Simulation summary

Task: estimate the revTPSS result for tetragonal CaTiO<sub>3</sub> [#140] (+2% biaxial strain in the (001) plane).
Answer: theoretical bandgap energy 2.26 eV
In experiments on unstrained CaTiO3 (Pnma), the band gap is 3.4 eV.

Task: estimate the PBE+SOC result for CdZnSSe [#156] (+2% biaxial strain in the (0001) plane, other dimensions held).
Answer: theoretical bandgap energy 0.91 eV
As measured, Cd0.5Zn0.5S0.5Se0.5 (wurtzite, P63mc) has a band gap of 2.43 eV (film, 300 K, optical transmission).

Q: What does HSE06@PBE give for Sn<sub>3</sub>GeSi<sub>2</sub>N<sub>8</sub> [#6] (+2.4% biaxial strain in the (001) plane)?
A: The theoretical bandgap energy is 2.40 eV.

Q: What does DFT-PBE give for Cd<sub>2</sub>Zn<sub>3</sub>Se<sub>4</sub>Te [#44] (+3% biaxial strain in the (001) plane)?
A: The theoretical bandgap energy is 0.51 eV.

Q: What does r2SCAN+rVV10 give for Ta<sub>2</sub>Nb<sub>2</sub>AsP<sub>3</sub> [#25]?
A: The theoretical bandgap energy is 0.00 eV.

Task: estimate the optB88-vdW result for TiNb<sub>2</sub>MoN<sub>4</sub> [#156].
Answer: theoretical bandgap energy 0.00 eV

Task: estimate the GW (G₀W₀@PBE) result for SrTiO<sub>3</sub> [#38] (at 4.5 GPa).
Answer: theoretical bandgap energy 3.38 eV
In experiments on SrTiO3 (cubic perovskite) at ambient pressure, the band gap is 3.3 eV (stated as direct at zone centre).

Q: What does PBE0@PBE give for Li<sub>2</sub>PNbS<sub>6</sub> [#146] (+1% uniaxial strain along [1-100])?
A: The theoretical bandgap energy is 2.11 eV.

Task: estimate the DFT-PBEsol result for a free-standing 2D crystal of SnO.
Answer: theoretical bandgap energy 2.96 eV

Q: What does HSE06@PBE give for alpha-CsPbI3 [Pm-3m]?
A: The theoretical bandgap energy is 1.73 eV.

Task: estimate the r2SCAN+rVV10 result for YAlO<sub>3</sub> [#167] (at 2.5 GPa).
Answer: theoretical bandgap energy 5.67 eV

Task: estimate the HSE06@PBE result for Ge<sub>2</sub>SSe<sub>3</sub> [#5] (+0.8% uniaxial strain along [001]).
Answer: theoretical bandgap energy 2.64 eV